DFT results

Compound & Space group & Case & Method & Volume [Å³/atom] & expt. \\
\hline
B2 MgAg & Pm$\bar{3}$m & +1.5% uniaxial strain along [110] & DFT-PBE & 18.6 & unstrained MgAg (Pm-3m): volume = 18.00 Å³/atom (diffraction) \\
ordered PbS$_{0.2}$Te$_{0.8}$ & I4/mmm & +0.75% biaxial strain in the (001) plane & PET-OMat-S (machine-learned potential) & 34.3 & - \\
Cu1 Nb1 O3 & R3c & - & DFT-r2SCAN & 11.1 & Cu1 Nb1 O3 (C2/m): volume = 13.54 Å³/atom (diffraction) \\
Pt1 Te2 & P$\bar{3}$m1 & - & DFT (LDA) & 24.2 & volume = 24.43 Å³/atom (diffraction) \\
Al3 Cu2 & P$\bar{3}$m1 & - & DFT-PBEsol & 14.5 & - \\
O10 Ta3 V1 & Pm & at 20 GPa & DFT-r2SCAN & 12.3 & - \\
La1 O6 Sc2 Y1 & I$\bar{4}$2m & +1.5% biaxial strain in the (110) plane & DFT-PBEsol & 12.7 & - \\
C2 N4 Nb3 W3 & Cm & +1.5% biaxial strain in the (001) plane & SevenNet-0 (machine-learned potential) & 10.9 & - \\